Crystal & Space group & System & Method & Remark & Result & measured \\
\hline
MoTiN$_2$ & Pnma, orthorhombic & - & DFT-r2SCAN & - & cell volume per atom 10 Å^3/atom & - \\
Sc2Si2O7 & P21/c & (10-2) surface & DFT-r2SCAN & - & IP 7.4 eV & - \\
Pt$_3$PdAg$_2$S$_8$ & P2/m, monoclinic & - & r²SCAN+rVV10 & - & cell volume per atom 19 Å^3/atom & - \\
Sc$_2$CS & R-3m, rhombohedral & - & r²SCAN+rVV10 & - & cell volume per atom 15 Å^3/atom & - \\
thorium digermanide(130) surface & Cmmm, orthorhombic & - & r²SCAN+rVV10 & - & surface energy γ 1.2 J m⁻² & - \\
CdHgTe$_2$ & P-4m2, tetragonal & Se$_{\mathrm{i}}$ defect & the study of a defect in DD-RSH-CAM (with r²SCAN+rVV10's lattice and size correction) & - & DD-RSH-CAM donor ionization energy 0.69 eV; deepest defect level from the nearest band edge (DD-RSH-CAM) 0.27 eV & - \\
Al2Te2Se & Cc & - & DFT-r2SCAN & - & electronic contribution to the dielectric constant from r2SCAN 6.40 & - \\
Sc16Zr48C & I4/mmm & no spin & DFT-r2SCAN & - & ΔE$_f$ 0.0 eV per atom & - \\
Zn$_2$AcCa & Fm-3m, cubic & - & DFT-r2SCAN & - & volumetric mass density 6.04 g/cm^3; formation energy with respect to competing phases -21 meV/atom; energy of cohesion 2.42 eV per atom; electronic density of states at the Fermi level N(E$_F$) 0.64 per eV per atom & - \\
NbO2 & P21/c & - & DFT-r2SCAN & - & volumetric mass density 5.90 g/cm^3; formation energy with respect to competing phases -22 meV/atom; energy of cohesion 6.83 eV per atom & NbO2 (I41/a): density = 5.9 g/cm³ (single crystal, 293 K); NbO2 (tetragonal, I41/a): cohesive energy = 6.9272 eV per atom (0 K) \\
Cu$_4$Zr$_3$Si$_4$ & Immm, orthorhombic & - & DFT-r2SCAN & - & ΔE$_f$ -0.6 eV per atom & - \\
Bi$_2$CuZr$_6$ & P-62m, hexagonal & - & DFT-r2SCAN & - & volumetric mass density 8.45 g/cm^3; formation energy with respect to competing phases -35 meV/atom; energy of cohesion 5.09 eV per atom; electronic density of states at the Fermi level N(E$_F$) 0.76 per eV per atom & - \\
AuSiP & R3m, rhombohedral & - & r²SCAN+rVV10 & - & elastic shear modulus 43 GPa; Young's modulus E 111 GPa & - \\
SnPb$_4$Te$_5$ & I4/mmm, tetragonal & - & r²SCAN+rVV10 & - & net spin moment 0.0 μB/atom & - \\
PtMg$_2$(110) surface & I4/mcm, tetragonal & - & DFT-r2SCAN & - & r2SCAN molecular adsorption energy of N$_2$ -0.08 eV & - \\
TaTiSi & Fddd, orthorhombic & C$_{\mathrm{i}}$ defect & DFT-r2SCAN & - & binding energy for single-C insertion -1.18 eV; volume occupied by a single inserted C atom 5.3 Å³; total magnetic moment of the cell with one extra C atom relative to the pristine cell 0.00 μB & - \\
Rh$_2$Sc$_3$Y$_2$ & C2/m, monoclinic & - & DFT-PBEsol & - & elastic shear modulus 26 GPa; Young's modulus E 69 GPa & - \\
Mo$_3$Zn$_2$O$_8$ & P6$_3$mc, hexagonal & - & r²SCAN+U & - & elastic shear modulus 75 GPa; Young's modulus E 200 GPa & - \\
Tl$_2$Er & Cmmm, orthorhombic & - & DFT-r2SCAN & - & elastic shear modulus 28 GPa; Young's modulus E 73 GPa & - \\
In$_2$Sc$_4$O$_9$ & P-3c1, trigonal & - & DFT-r2SCAN & - & volumetric mass density 5.09 g/cm^3; formation energy with respect to competing phases 45 meV/atom; energy of cohesion 6.23 eV per atom & - \\
MgCd2Se2S & Cmc21 & - & r²SCAN+rVV10, without spin-orbit coupling, at 300 K & - & DOS effective mass of electrons m$_{de}$ 0.18 m₀; hole DOS mass 1.67 m₀ & - \\
Ca$_2$Ge$_3$O$_8$ & C2/m, monoclinic & ion: Cu, by: interstitial, directions: 1 & r²SCAN (on a learned potential's structures, which DFT didn't relax again where its forces were small, with any size correction from that potential's own relaxations) & - & migration energy E$_m$ of Cu_i along the easiest route 0.614 eV & - \\
Sn$_6$Mn$_6$Sc & P6/mmm, hexagonal & - & RPBE & on (0001) & C$_{dl}$ (RPBE) 16.5 μF/cm²; DFT-RPBE potential of zero charge (pzc) -0.32 V & - \\
orthorhombic indium molybdate & - & Cu$_{\mathrm{i}}$ defect & DFT-r2SCAN & - & binding energy for single-Cu insertion -1.94 eV; volume occupied by a single inserted Cu atom -8.0 Å³; total magnetic moment of the cell with one extra Cu atom relative to the pristine cell 1 μB & - \\
NiGeF$_6$ & R-3, rhombohedral & - & r²SCAN+U & - & degree of elongation of the equilibrium particle shape 1.04; particle flatness (Wulff model) 1; area fraction of the dominant facet family in the Wulff shape 96 %; mean specific surface energy of the Wulff polyhedron 0.50 J m⁻²; formation energy of a 5 nm nanoparticle -2.499 eV per atom & - \\
DyNiGa2(010) surface & Cmcm & no spin & DFT-r2SCAN & - & work function Φ 2.9 eV & - \\
SrBa$_3$O$_4$ & Pm-3m, cubic & - & DFT-r2SCAN & - & B$_0$ 79 GPa & - \\
Ga$_{10}$NiCe$_2$(107) surface & I4/mmm, tetragonal & - & DFT-r2SCAN & - & adsorption energy E$_{ads}$ of H at the r2SCAN level -0.45 eV; adsorption energy E$_{ads}$ of N at the r2SCAN level -0.76 eV; difference in adsorption energies (H minus N) at the r²SCAN level 0.31 eV & - \\
MoPt2 & Immm & (013) surface & DFT-r2SCAN & - & surface energy γ 2.4 J m⁻² & - \\
silicon & - & Cd$_{\mathrm{Si}}$ defect & the study of a defect (r²SCAN, against HSE06's band edges) & - & defect formation energy E$_f$ (E$_F$ at midgap, most favorable chemical potentials) 2.52 eV & - \\
antiperovskite InSc$_3$N(100) surface & - & - & DFT-r2SCAN & on the Sc2N side of (100), with the saddle 0.65 eV below the gas & ΔE‡_diss from H$_2$O(g) (r²SCAN) 0.00 eV & - \\
MgIn & P4/mmm & - & r²SCAN+rVV10 & - & cell volume per atom 22 Å^3/atom & volume = 23.03 Å³/atom (diffraction) \\